Relaxed structures from a DFT study of interstitial N in SnO2 (P42/mnm)

They can include metastable forms and reference structures, such as a clean host or a free molecule. Learned potentials proposed many of the starting structures, and made any amorphous part.

A periodic cell (NO48Sn24, charge +3), relaxed in r2SCAN with forces of up to 0.18 eV/Å left:
73
Lattice="9.5187 0 0 0 9.5187 0 0 0 9.6027" pbc="T T T"
O 1.481 1.415 0.007
O 3.296 8.113 0.008
O 3.339 3.235 0.258
N 4.327 2.383 0.505
O 3.9 1.441 1.285
O 5.592 3.746 1.541
O 8.773 1.038 1.624
Sn 7.197 2.352 1.584
O 0.792 3.904 1.595
O 3.84 5.686 1.569
O 8.594 5.747 1.599
Sn 2.355 7.142 1.592
Sn 7.139 7.15 1.617
O 0.873 8.562 1.588
O 5.589 8.583 1.615
Sn 1.914 2.343 1.737
O 6.197 1.416 3.141
O 3.19 3.272 3.12
O 7.996 3.348 3.191
Sn 4.688 4.725 3.197
Sn 9.461 4.821 3.226
O 1.482 6.194 3.191
O 6.189 6.157 3.169
O 3.274 8.143 3.167
O 7.937 8.094 3.216
Sn 9.469 9.426 3.227
O 1.497 1.271 3.306
Sn 4.868 9.404 3.31
O 8.569 0.922 4.778
O 3.901 0.951 4.762
Sn 2.417 2.384 4.799
Sn 7.119 2.376 4.793
O 0.898 3.781 4.764
O 5.584 3.755 4.779
O 3.821 5.67 4.8
O 8.608 5.693 4.827
Sn 7.099 7.049 4.815
Sn 2.368 7.131 4.802
O 0.851 8.499 4.8
O 5.661 8.495 4.877
O 1.477 1.351 6.315
Sn 4.727 0.017 6.393
O 6.214 1.433 6.406
O 3.264 3.263 6.45
O 8.032 3.324 6.397
Sn 0.035 4.712 6.394
Sn 4.734 4.716 6.405
O 6.234 6.109 6.42
O 1.486 6.159 6.401
O 3.252 8.105 6.399
O 8.033 8.051 6.364
Sn 9.476 9.482 6.37
Sn 2.252 2.236 7.915
Sn 7.197 7.122 7.946
O 5.67 8.483 7.882
O 8.677 0.982 7.974
Sn 7.143 2.365 7.994
O 3.811 5.681 8.005
O 8.634 5.692 7.966
Sn 2.345 7.146 7.989
O 0.887 8.578 7.995
O 3.878 0.952 8.059
O 0.949 3.79 8.056
O 5.603 3.779 8.059
Sn 4.916 9.344 9.484
O 6.437 1.219 9.597
O 8.004 3.356 9.592
Sn 9.463 4.818 9.58
Sn 4.847 4.943 9.568
O 1.469 6.199 9.597
O 6.276 6.285 9.588
O 7.981 8.119 9.597
Sn 9.476 9.487 9.582

A periodic cell (NO96Sn48, charge +3), relaxed in r2SCAN with forces of up to 0.13 eV/Å left:
145
Lattice="-9.5187 -9.5187 0 9.5187 -9.5187 0 0 -9.5187 9.6027" pbc="T T T"
Sn 4.777 -14.257 0.004
O -3.316 -12.811 0.004
O 1.438 -12.813 0.01
O 3.322 -10.97 0.011
O -1.483 -10.938 0.003
Sn 0.003 -9.491 0.019
Sn 4.771 -9.516 0.003
O -3.246 -7.964 0.004
O 1.442 -8.008 0.018
O -6.173 -6.248 0
O -1.428 -6.193 0.02
O 3.332 -6.2 0
Sn -0.007 -4.761 0
O -3.268 -3.282 0.002
O 1.475 -3.272 0.009
O -1.369 -1.447 0.015
O -6.261 -10.924 0.261
N -7.119 -9.948 0.508
O -8.056 -10.377 1.287
O -0.882 -18.186 1.628
Sn -2.36 -16.664 1.604
Sn 2.353 -16.588 1.587
O -3.783 -15.219 1.605
O 0.938 -15.145 1.614
O -5.575 -13.445 1.612
O -0.95 -13.375 1.591
O 3.834 -13.356 1.6
Sn -2.364 -11.901 1.601
Sn 2.374 -11.891 1.591
Sn 7.153 -11.882 1.604
O -3.86 -10.444 1.579
O 0.925 -10.424 1.6
O 5.73 -10.413 1.603
O -5.757 -8.661 1.554
O -0.936 -8.569 1.603
O 3.863 -8.572 1.598
Sn -2.363 -7.102 1.626
Sn 2.403 -7.122 1.608
O -3.817 -5.658 1.604
O 1.035 -5.537 1.628
O -0.893 -3.809 1.609
Sn -7.142 -12.34 1.759
O -1.356 -20.491 3.188
O -3.269 -17.597 3.209
O 1.463 -17.62 3.162
O -1.422 -15.781 3.212
O 3.322 -15.76 3.192
O -6.174 -15.729 3.211
Sn -4.674 -14.328 3.244
Sn -0.014 -14.26 3.203
Sn 4.767 -14.261 3.197
O -3.304 -12.812 3.201
O 1.443 -12.805 3.186
O 6.237 -12.792 3.203
O -6.251 -11.061 3.16
O -1.463 -10.959 3.195
O 3.325 -10.963 3.172
Sn -4.779 -9.566 3.213
Sn -0.002 -9.498 3.184
Sn 4.767 -9.509 3.198
O -3.354 -8.064 3.176
O 1.445 -8.023 3.192
O -1.47 -6.227 3.221
Sn -0.062 -4.79 3.238
Sn -0.082 -18.92 3.34
O -8.201 -12.784 3.333
Sn 2.391 -11.873 4.746
Sn -2.373 -21.401 4.814
O -3.825 -19.947 4.808
O 0.942 -19.901 4.815
O 3.798 -18.159 4.789
Sn -2.408 -16.654 4.826
Sn 2.395 -16.656 4.804
Sn 7.101 -16.67 4.804
Sn -7.133 -16.643 4.8
O -8.594 -15.193 4.811
O 0.924 -15.221 4.78
O 5.675 -15.184 4.793
O -5.691 -13.357 4.79
O -0.943 -13.367 4.796
O 8.56 -13.359 4.822
O 3.829 -13.331 4.785
Sn -2.37 -11.89 4.801
O -3.852 -10.457 4.807
O 0.947 -10.423 4.767
O -0.941 -8.588 4.776
O 3.83 -8.599 4.803
Sn 2.397 -21.378 4.865
O -0.955 -18.081 4.91
O -3.813 -15.196 4.852
O 1.418 -12.834 6.31
Sn 0.024 -9.515 6.338
Sn -0.006 -23.785 6.407
O 1.438 -22.305 6.42
O -1.444 -20.481 6.414
O 3.314 -20.482 6.445
Sn -4.78 -19.032 6.404
Sn 4.76 -19.033 6.416
O -3.327 -17.569 6.444
O 1.461 -17.563 6.41
O 6.171 -17.56 6.391
O -6.19 -15.743 6.407
O -1.452 -15.72 6.396
O 3.308 -15.708 6.404
O 8.05 -15.721 6.382
Sn -0.007 -14.299 6.38
Sn -4.771 -14.249 6.424
Sn 4.744 -14.239 6.383
O -3.299 -12.808 6.404
O 6.192 -12.79 6.411
O -1.416 -10.979 6.397
O 3.272 -10.983 6.417
O 1.469 -8.062 6.405
Sn 0.02 -19.032 6.47
O 8.526 -18.095 7.861
Sn 2.269 -11.993 7.894
O 0.953 -24.674 7.987
O -0.945 -22.884 8.011
O 3.828 -22.866 8.023
Sn -2.367 -21.419 8.006
Sn 2.374 -21.415 8.034
O -3.863 -19.983 8.011
O 0.938 -19.944 8.043
O 5.72 -19.944 8.01
O -0.925 -18.084 8.029
O 3.847 -18.098 8.014
Sn -7.139 -16.635 7.998
Sn -2.344 -16.6 7.993
Sn 2.39 -16.645 8.009
Sn 7.111 -16.618 7.969
O -3.814 -15.17 8.012
O 0.956 -15.156 8.002
O 5.681 -15.173 7.967
O -0.878 -13.323 7.998
O 3.825 -13.297 8.046
Sn -2.36 -11.891 7.995
O 0.954 -10.396 8.033
O -5.719 -18.169 8.063
Sn 9.356 -18.867 9.473
O 1.253 -26.903 9.587
O -1.417 -25.305 9.591
Sn -4.694 -23.842 9.587
Sn -0.002 -23.799 9.596
Sn -4.559 -18.924 9.579
O 6.268 -17.596 9.593

A periodic cell (NO48Sn24, atomic moments summing to 0.8 μB), relaxed in r2SCAN with forces of up to 1.04 eV/Å left:
73
Lattice="9.5187 0 0 0 9.5187 0 0 0 9.6027" pbc="T T T"
Sn 9.424 4.937 0.091
O 1.292 6.49 0.095
O 3.816 0.891 1.575
O 8.58 0.924 1.563
Sn 2.367 2.377 1.555
Sn 7.164 2.406 1.563
O 0.924 3.871 1.564
O 5.703 3.85 1.583
O 3.784 5.649 1.556
Sn 2.402 7.199 1.619
Sn 7.094 7.152 1.597
O 5.679 8.6 1.596
O 0.948 8.662 1.623
O 8.517 5.693 1.69
O 6.218 1.456 3.149
Sn 4.751 0.023 3.18
Sn 9.495 0.021 3.185
O 1.439 1.477 3.172
O 3.3 3.284 3.162
O 8.079 3.285 3.183
Sn 0.039 4.727 3.189
Sn 4.728 4.759 3.171
O 1.46 6.218 3.19
O 6.156 6.236 3.187
O 3.33 8.053 3.223
O 8.035 8.081 3.179
O 8.563 5.683 4.727
O 3.864 0.919 4.783
O 8.581 0.922 4.793
Sn 2.385 2.362 4.773
Sn 7.103 2.362 4.765
O 0.93 3.828 4.771
O 5.667 3.833 4.757
O 3.801 5.655 4.791
Sn 2.359 7.126 4.807
Sn 7.121 7.139 4.77
O 0.886 8.554 4.758
O 5.694 8.591 4.76
O 1.556 1.282 6.304
O 7.987 3.32 6.342
Sn 9.426 4.789 6.314
O 6.211 1.427 6.381
O 3.348 3.24 6.378
Sn 4.75 4.738 6.377
O 1.399 6.221 6.394
O 6.208 6.196 6.37
O 3.305 8.022 6.404
O 8.065 8.024 6.383
Sn 4.785 9.455 6.362
Sn 9.517 9.484 6.372
N 0.939 3.525 7.631
Sn 2.474 2.177 7.95
O 3.904 0.821 7.973
O 8.61 0.922 7.972
Sn 7.152 2.374 7.968
O 5.699 3.838 7.975
O 3.836 5.681 7.992
O 8.569 5.655 7.977
Sn 2.345 7.104 8.018
Sn 7.121 7.111 7.983
O 0.927 8.598 7.978
O 5.719 8.576 7.986
O 1.454 4.477 8.488
O 1.458 1.422 9.579
O 6.236 1.461 9.577
O 3.427 3.135 9.558
O 8.115 3.332 9.555
Sn 4.744 4.719 9.579
O 6.213 6.189 9.594
O 3.343 8.046 9.584
O 8.065 8.025 9.592
Sn 4.799 9.495 9.597
Sn 9.517 9.488 9.589

A periodic cell (NO96Sn48, charge +2, atomic moments summing to 0.8 μB), relaxed in r2SCAN with forces of up to 0.12 eV/Å left:
145
Lattice="-9.5187 -9.5187 0 9.5187 -9.5187 0 0 -9.5187 9.6027" pbc="T T T"
Sn -0.022 -18.992 0.013
O -3.298 -12.822 0.002
O 6.224 -12.813 0.006
O -1.441 -10.974 0.004
O 3.306 -10.97 0.009
O -6.237 -10.949 0.015
Sn -4.778 -9.489 0
Sn 4.75 -9.531 0.017
O 1.462 -8.056 0.001
O 3.322 -6.213 0.012
O 1.419 -3.283 0.009
Sn -4.751 -14.27 0.061
O 6.188 -8.067 0.051
O 3.831 -13.338 1.55
O -0.929 -18.078 1.61
Sn -2.38 -16.634 1.634
Sn 2.38 -16.633 1.594
O -3.828 -15.188 1.633
O 0.922 -15.187 1.587
O -5.694 -13.337 1.624
O -0.931 -13.349 1.594
Sn -7.17 -11.898 1.597
Sn -2.385 -11.884 1.605
Sn 2.368 -11.911 1.586
Sn 7.151 -11.887 1.606
O 0.944 -10.455 1.56
O 5.676 -10.457 1.616
O -8.608 -10.42 1.604
O -3.858 -10.448 1.586
O -5.718 -8.588 1.591
O -0.913 -8.596 1.61
O 3.823 -8.598 1.606
Sn -2.35 -7.111 1.55
Sn 2.38 -7.131 1.605
O -3.818 -5.653 1.598
O 0.899 -5.697 1.602
O -0.953 -3.859 1.608
Sn 4.736 -14.21 3.125
O -3.389 -8.089 3.071
O -1.465 -20.473 3.201
Sn 0.001 -19.015 3.202
O -3.315 -17.563 3.208
O 1.471 -17.551 3.202
O -6.229 -15.718 3.209
O -1.447 -15.718 3.217
O 3.387 -15.732 3.22
Sn -4.77 -14.259 3.221
Sn 0 -14.269 3.199
O 6.248 -12.862 3.25
O -8.07 -12.841 3.197
O -3.312 -12.796 3.21
O 1.481 -12.837 3.198
O -6.242 -10.979 3.195
O -1.436 -10.963 3.195
O 3.325 -11.006 3.196
Sn -4.821 -9.555 3.173
Sn 0.075 -9.571 3.165
Sn 4.75 -9.503 3.204
O 1.462 -8.068 3.202
O -1.499 -6.278 3.242
Sn -0.023 -4.781 3.198
Sn -2.396 -7.537 4.666
O -0.81 -22.745 4.795
Sn -2.379 -21.363 4.825
Sn 2.368 -21.404 4.783
O -3.818 -19.912 4.788
O 0.932 -19.939 4.798
O -0.921 -18.101 4.803
O 3.872 -18.081 4.798
Sn -7.135 -16.658 4.803
Sn -2.387 -16.648 4.806
Sn 2.391 -16.643 4.805
O -3.84 -15.187 4.806
O 0.954 -15.18 4.796
O 3.874 -13.409 4.787
O -5.694 -13.331 4.806
O -0.902 -13.332 4.803
Sn -2.366 -11.888 4.798
Sn 2.399 -11.907 4.801
O 0.957 -10.469 4.8
O -3.768 -10.352 4.78
O -0.824 -8.665 4.792
O 3.816 -8.603 4.81
O 0.878 -5.707 4.819
O 5.932 -15.289 4.985
N 6.956 -14.645 5.686
O 7.851 -15.606 6.138
Sn 0.111 -23.686 6.386
O 1.514 -22.292 6.415
O -1.437 -20.489 6.421
O 3.31 -20.481 6.382
Sn 4.743 -19.058 6.405
Sn -4.761 -19.038 6.407
Sn 0.013 -19.015 6.4
O -3.317 -17.571 6.394
O 1.483 -17.566 6.404
O 6.247 -17.623 6.406
O -6.245 -15.698 6.401
O -1.446 -15.725 6.393
O 3.347 -15.71 6.402
Sn -4.762 -14.258 6.394
Sn 0.009 -14.275 6.401
O -3.313 -12.787 6.393
O 1.496 -12.833 6.411
O 5.983 -12.567 6.44
O -1.445 -10.957 6.406
O 3.319 -11 6.414
Sn 0.049 -9.559 6.416
O 1.449 -8.065 6.398
Sn 4.629 -14.132 6.523
O -0.989 -22.91 7.939
O 0.848 -24.748 7.962
O 3.844 -22.848 7.995
Sn -2.401 -21.374 8.016
Sn 2.408 -21.378 8.011
O -3.82 -19.894 8.031
O 0.94 -19.941 7.995
O 5.687 -19.949 8.011
O -5.707 -18.105 7.993
O -0.924 -18.1 7.992
O 3.863 -18.093 8.005
O 8.595 -18.038 7.958
Sn -2.385 -16.654 7.978
Sn -7.148 -16.647 7.995
Sn 2.393 -16.648 8.012
O -3.828 -15.189 7.979
O 0.945 -15.19 8
O 5.674 -15.168 7.994
O -0.915 -13.337 7.994
Sn -2.376 -11.891 8.004
Sn 2.351 -11.86 8.031
O 0.91 -10.419 8.035
Sn 7.043 -16.706 8.06
O 3.771 -13.33 8.125
O 1.434 -27.066 9.596
O -1.498 -25.243 9.582
O 3.298 -25.23 9.591
Sn -0.031 -23.786 9.586
O 1.441 -22.345 9.57
O 8.058 -20.46 9.6
Sn -0.003 -19.018 9.586
O -3.314 -17.549 9.594
O -1.447 -15.72 9.568
Sn -4.743 -14.275 9.566
Sn 0 -14.27 9.595

A periodic cell (NO48Sn24, charge +2, atomic moments summing to 0.8 μB), relaxed in r2SCAN with forces of up to 0.25 eV/Å left:
73
Lattice="9.5187 0 0 0 9.5187 0 0 0 9.6027" pbc="T T T"
Sn 0.025 0.016 0.046
O 1.489 1.457 0.025
O 3.365 3.288 0.011
Sn 4.824 4.73 0.014
O 6.286 6.156 0.016
O 3.278 8.059 0.044
O 8.089 8.071 0.015
Sn 4.75 9.491 0.038
O 6.22 1.423 0.069
O 3.829 0.88 1.64
O 8.655 0.959 1.643
Sn 2.426 2.383 1.62
Sn 7.191 2.419 1.608
O 0.949 3.807 1.613
O 5.658 3.82 1.649
O 3.831 5.71 1.572
O 8.646 5.704 1.582
Sn 2.326 7.093 1.601
Sn 7.193 7.13 1.607
O 5.653 8.476 1.576
O 0.921 8.571 1.621
O 6.253 1.237 3.052
O 7.969 3.378 3.138
Sn 4.733 9.342 3.149
Sn 0.053 0.005 3.188
O 3.379 3.303 3.238
Sn 9.46 4.705 3.196
Sn 4.726 4.885 3.177
O 1.411 6.181 3.211
O 6.238 6.263 3.221
O 3.21 8.055 3.237
O 8.06 8.142 3.248
O 1.527 1.43 3.259
Sn 6.074 2.156 4.742
O 4.132 1.115 4.8
Sn 2.402 2.421 4.828
O 0.951 3.843 4.806
O 5.679 4.03 4.828
O 3.805 5.742 4.813
O 8.604 5.658 4.848
Sn 2.292 7.107 4.802
Sn 7.182 7.142 4.831
O 0.861 8.619 4.828
O 5.682 8.597 4.83
O 8.806 1.18 5.007
N 8.116 2.311 5.231
O 1.596 1.384 6.417
O 8.385 2.941 6.386
O 3.366 3.317 6.416
Sn 0.087 4.784 6.403
Sn 4.718 4.874 6.445
O 1.472 6.239 6.447
O 6.209 6.269 6.42
O 3.218 8.078 6.388
O 8.085 8.106 6.426
Sn 4.729 9.374 6.491
Sn 0.109 9.467 6.527
O 6.144 1.35 6.557
O 5.75 3.837 7.947
O 3.843 0.878 8.037
O 8.612 0.896 8.045
Sn 2.432 2.369 8.031
O 0.964 3.813 7.987
O 8.577 5.596 7.966
Sn 7.181 7.121 8.031
Sn 7.108 2.296 8.079
O 3.858 5.701 8.062
Sn 2.407 7.13 8.057
O 5.666 8.513 8.068
O 0.959 8.561 8.091
O 8.076 3.289 9.568
Sn 0.025 4.718 9.6
O 1.448 6.178 9.595

A periodic cell (NO48Sn24, charge +1), relaxed in r2SCAN with forces of up to 0.51 eV/Å left:
73
Lattice="9.5187 0 0 0 9.5187 0 0 0 9.6027" pbc="T T T"
Sn 4.801 0.095 0.026
O 1.499 6.166 0.028
O 2.845 8.353 0.279
N 1.806 9.185 0.861
O 8.683 0.882 1.568
O 3.973 1.065 1.615
Sn 7.178 2.335 1.597
Sn 2.378 2.383 1.555
O 5.75 3.804 1.598
O 0.985 3.914 1.62
O 3.976 5.656 1.588
O 8.631 5.693 1.596
Sn 7.173 7.15 1.585
O 5.628 8.548 1.565
Sn 2.399 6.795 1.747
O 1.022 8.312 1.794
Sn 0.009 0.016 3.215
O 1.48 1.443 3.159
O 6.26 1.388 3.19
O 3.313 3.331 3.177
O 8.066 3.258 3.192
Sn 4.842 4.71 3.217
Sn 9.479 4.718 3.215
O 6.249 6.215 3.186
O 3.333 7.986 3.194
O 8.072 8.09 3.185
Sn 4.746 9.49 3.201
O 1.474 6.09 3.345
O 3.82 0.909 4.794
O 8.609 0.937 4.781
Sn 7.125 2.345 4.8
Sn 2.391 2.4 4.767
O 0.882 3.788 4.804
O 5.712 3.822 4.823
O 3.891 5.703 4.787
O 8.568 5.689 4.788
Sn 2.425 7.157 4.835
Sn 7.13 7.159 4.794
O 0.95 8.591 4.776
O 5.655 8.586 4.818
Sn 0.028 0.011 6.339
Sn 4.731 0.003 6.422
O 6.193 1.442 6.411
O 1.489 1.47 6.378
O 3.339 3.34 6.366
O 8.055 3.31 6.375
Sn 4.769 4.812 6.402
Sn 9.492 4.778 6.375
O 1.463 6.2 6.371
O 6.229 6.239 6.415
O 8.044 8.103 6.382
O 3.291 8.06 6.464
O 8.576 0.948 7.893
O 0.971 3.948 7.942
O 0.883 8.561 7.903
O 3.787 0.918 8.045
Sn 7.152 2.412 7.964
Sn 2.397 2.47 7.954
O 5.699 3.846 7.968
O 8.612 5.713 8.004
Sn 2.286 7.092 7.993
Sn 7.164 7.176 8.003
O 3.862 5.759 8.058
O 5.594 8.556 8.062
Sn 0.003 0.121 9.454
O 1.264 1.817 9.494
O 6.298 1.447 9.572
O 3.365 3.321 9.581
O 8.082 3.284 9.59
Sn 0.003 4.723 9.588
Sn 4.849 4.724 9.589
O 6.27 6.208 9.595
O 8.105 8.121 9.597

A periodic cell (NO48Sn24, charge +2, atomic moments summing to 0.8 μB), relaxed in r2SCAN with forces of up to 0.25 eV/Å left:
73
Lattice="9.5187 0 0 0 9.5187 0 0 0 9.6027" pbc="T T T"
O 3.266 3.356 0.021
Sn 9.445 9.411 0.01
O 1.892 1.239 0.34
N 2.955 0.509 0.809
O 8.639 0.965 1.551
Sn 7.098 2.367 1.582
O 5.644 3.828 1.592
O 0.734 3.899 1.587
O 3.747 5.569 1.614
O 8.521 5.726 1.59
Sn 2.358 7.084 1.561
Sn 7.104 7.181 1.597
O 0.886 8.546 1.592
O 5.592 8.646 1.569
O 3.618 1.198 1.759
Sn 2.344 2.861 1.765
O 3.273 8.083 3.13
Sn 0.022 0.055 3.195
O 6.167 1.435 3.172
O 1.421 1.584 3.172
O 8.012 3.302 3.182
Sn 4.818 4.816 3.218
Sn 9.397 4.822 3.226
O 1.425 6.196 3.182
O 6.207 6.29 3.19
O 8.037 8.14 3.171
Sn 4.773 9.466 3.236
O 3.324 3.422 3.362
O 3.791 0.916 4.751
O 8.613 0.945 4.809
Sn 2.325 2.366 4.831
Sn 7.13 2.365 4.792
O 0.872 3.829 4.775
O 5.716 3.852 4.791
O 3.875 5.75 4.794
O 8.558 5.702 4.833
Sn 2.36 7.132 4.768
Sn 7.173 7.193 4.797
O 0.951 8.639 4.784
O 5.68 8.586 4.801
Sn 4.709 0.007 6.338
Sn 0.026 0.016 6.413
O 6.201 1.433 6.384
O 3.325 3.318 6.352
O 8.049 3.275 6.41
Sn 9.516 4.702 6.396
Sn 4.786 4.773 6.373
O 1.418 6.189 6.369
O 6.233 6.217 6.361
O 3.264 8.063 6.379
O 8.102 8.082 6.409
O 1.478 1.469 6.47
Sn 7.138 7.099 7.947
O 5.714 8.558 7.851
O 3.843 0.919 7.963
Sn 7.105 2.351 7.998
Sn 2.49 2.467 7.964
O 5.658 3.813 7.997
O 3.793 5.6 7.953
O 8.576 5.668 7.954
Sn 2.358 7.068 7.956
O 0.974 8.625 8.045
O 8.669 0.967 8.057
O 0.9 3.762 8.064
Sn 4.82 9.331 9.433
O 3.457 7.77 9.523
O 6.148 1.394 9.597
O 7.99 3.313 9.592
Sn 4.771 4.798 9.581
Sn 9.405 4.803 9.574
O 1.385 6.203 9.573
O 6.177 6.265 9.586
O 7.966 8.067 9.569

A periodic cell (NO48Sn24, charge +3), relaxed in HSE06 with forces of up to 0.22 eV/Å left:
73
Lattice="9.5187 0 0 0 9.5187 0 0 0 9.6027" pbc="T T T"
O 8.102 3.276 0.003
O 1.476 6.23 0.022
O 6.227 6.236 0.004
O 8.104 8.1 0.017
O 3.253 8.13 0.278
N 2.401 9.053 0.497
O 1.492 8.658 1.254
O 3.805 0.886 1.562
O 8.627 0.87 1.623
Sn 2.368 2.439 1.595
Sn 7.166 2.413 1.63
O 5.733 3.834 1.609
O 0.983 3.956 1.628
O 3.931 5.566 1.609
O 8.607 5.687 1.599
Sn 7.153 7.14 1.603
O 5.691 8.615 1.577
Sn 2.388 6.695 1.754
O 3.282 7.973 3.137
O 1.443 1.433 3.159
O 6.209 1.435 3.185
O 8.07 3.234 3.231
O 3.326 3.277 3.203
Sn 4.834 4.712 3.241
Sn 9.444 4.725 3.233
O 6.226 6.245 3.199
O 8.132 8.077 3.18
Sn 4.744 9.484 3.203
Sn 9.402 0.14 3.331
O 1.335 6.226 3.309
O 3.792 0.865 4.791
Sn 2.384 2.379 4.804
Sn 7.056 2.362 4.828
O 0.901 3.804 4.793
O 5.679 3.849 4.839
O 3.821 5.69 4.778
O 8.54 5.657 4.804
Sn 7.137 7.147 4.812
Sn 2.401 7.19 4.804
O 5.663 8.592 4.81
O 0.935 8.65 4.767
O 8.536 0.953 4.895
O 1.387 6.22 6.31
O 1.473 1.448 6.415
O 6.142 1.484 6.433
O 3.31 3.309 6.407
O 8.025 3.324 6.374
Sn 9.483 4.733 6.379
Sn 4.72 4.813 6.404
O 6.19 6.248 6.414
O 8.089 8.054 6.406
Sn 0.034 9.5 6.402
Sn 4.729 9.515 6.42
O 3.252 8.049 6.462
O 8.527 0.965 7.882
Sn 2.233 7.007 7.906
Sn 2.375 2.405 8.002
Sn 7.134 2.468 7.957
O 0.954 3.908 7.984
O 5.679 3.881 7.978
O 8.62 5.699 8.008
Sn 7.152 7.132 7.999
O 5.678 8.593 8.028
O 3.819 0.887 8.068
O 3.809 5.733 8.057
O 0.928 8.618 8.061
Sn 9.343 0.187 9.481
Sn 4.965 0.138 9.59
O 6.337 1.527 9.599
O 1.265 1.652 9.597
O 3.335 3.287 9.602
Sn 4.827 4.718 9.588
Sn 9.499 4.741 9.596

A periodic cell (NO48Sn24, charge +2, net moment 1 μB), relaxed in HSE06 with forces of up to 0.39 eV/Å left:
73
Lattice="9.5187 0 0 0 9.5187 0 0 0 9.6027" pbc="T T T"
Sn 4.72 0.011 0.02
O 3.209 3.247 0.036
O 8.021 3.348 0.014
Sn 4.722 4.734 0.002
Sn 9.5 4.809 0.038
O 6.146 6.181 0.009
O 7.895 7.982 0.007
O 3.263 8.068 0.006
O 6.253 1.431 0.052
N 0.581 1.859 0.792
O 9.041 1.141 1.252
O 3.777 0.983 1.612
Sn 7.047 2.506 1.593
O 5.581 3.85 1.631
O 3.796 5.64 1.618
O 8.531 5.694 1.626
Sn 2.39 7.108 1.621
Sn 7.036 7.098 1.628
O 0.87 8.537 1.581
O 5.618 8.592 1.612
O 1.061 4.109 1.683
Sn 2.444 2.564 1.777
O 6.279 1.43 3.146
O 8.043 8.132 3.148
Sn 4.728 0.023 3.208
O 1.47 1.456 3.244
O 8.093 3.281 3.159
Sn 9.502 4.828 3.243
O 6.199 6.236 3.24
O 3.275 8.081 3.207
Sn 0.114 9.426 3.247
O 3.328 3.342 3.348
Sn 4.753 4.805 3.257
O 1.427 6.295 3.25
O 8.621 0.906 4.739
O 3.827 0.938 4.821
Sn 7.16 2.366 4.787
O 0.884 3.834 4.823
O 5.716 3.825 4.795
O 3.856 5.683 4.84
O 8.566 5.705 4.829
Sn 2.405 7.126 4.833
Sn 7.135 7.189 4.805
O 5.671 8.621 4.793
Sn 2.333 2.367 4.863
O 0.939 8.582 4.855
Sn 4.753 0.007 6.409
Sn 9.461 0.012 6.381
O 6.23 1.443 6.396
O 3.3 3.309 6.399
O 8.079 3.256 6.419
Sn 4.791 4.712 6.403
Sn 9.503 4.76 6.429
O 1.493 6.154 6.408
O 6.183 6.199 6.376
O 3.329 8.044 6.414
O 8.009 8.06 6.419
O 1.422 1.464 6.452
O 0.927 8.471 7.858
O 8.551 0.792 8.02
O 3.796 0.943 8.03
Sn 7.155 2.329 8.012
Sn 2.402 2.434 7.963
O 5.651 3.774 8.03
O 3.827 5.612 8.011
O 8.57 5.688 8.016
Sn 2.433 7.084 7.984
Sn 7.026 7.073 7.974
O 5.634 8.598 8.021
O 0.9 3.816 8.069
O 1.23 1.185 9.445
Sn 9.475 9.054 9.441
O 1.388 6.311 9.591

A periodic cell (NO48Sn24, net moment 1 μB), relaxed in HSE06 with forces of up to 0.44 eV/Å left:
73
Lattice="9.5187 0 0 0 9.5187 0 0 0 9.6027" pbc="T T T"
O 1.493 1.385 0.007
O 3.323 3.264 0.001
O 8.04 3.301 0.001
Sn 4.782 4.733 0.002
Sn 9.487 4.779 0.019
O 1.469 6.198 0.012
O 3.287 8.07 0.032
O 3.838 0.925 1.581
O 8.607 0.908 1.577
Sn 7.124 2.334 1.586
Sn 2.384 2.356 1.591
O 0.92 3.793 1.562
O 5.677 3.81 1.604
O 3.81 5.642 1.58
O 8.594 5.68 1.586
Sn 2.366 7.107 1.623
Sn 7.128 7.139 1.582
O 0.891 8.551 1.609
O 5.662 8.603 1.595
Sn 0.024 4.661 3.134
O 6.074 6.29 3.121
Sn 4.697 0.016 3.177
O 1.458 1.434 3.191
O 6.197 1.434 3.198
O 8.066 3.228 3.168
O 3.272 3.295 3.201
Sn 4.739 4.746 3.186
O 1.468 6.155 3.22
O 3.26 8.054 3.214
O 7.979 8.129 3.176
Sn 9.503 9.502 3.194
N 8.335 5.746 4.446
O 3.826 0.944 4.806
O 8.61 0.928 4.794
Sn 2.367 2.353 4.802
Sn 7.137 2.371 4.789
O 0.894 3.795 4.799
O 5.683 3.832 4.79
O 3.861 5.68 4.795
Sn 2.362 7.097 4.837
Sn 6.942 7.239 4.757
O 0.907 8.567 4.811
O 5.567 8.639 4.786
O 9.177 6.156 5.378
Sn 4.741 0.015 6.416
O 1.45 1.444 6.413
O 6.229 1.453 6.395
O 3.266 3.302 6.414
O 8.095 3.318 6.386
Sn 4.745 4.748 6.406
O 6.2 6.21 6.389
O 3.283 8.088 6.408
O 7.906 8.17 6.379
Sn 9.489 9.495 6.396
Sn 0.193 4.614 6.531
O 1.719 6.046 6.512
O 3.857 0.91 8.013
O 8.62 0.932 8.003
Sn 2.409 2.319 8.023
Sn 7.157 2.381 7.99
O 5.683 3.808 7.986
O 3.912 5.691 8.038
O 8.644 5.655 8.002
Sn 2.433 7.137 8.038
Sn 7.15 7.115 7.971
O 0.89 8.54 7.982
O 5.649 8.564 7.997
O 0.944 3.737 8.126
O 6.223 1.436 9.58
O 6.245 6.192 9.586
O 8.043 8.055 9.578
Sn 0.003 9.485 9.594
Sn 4.778 9.493 9.6
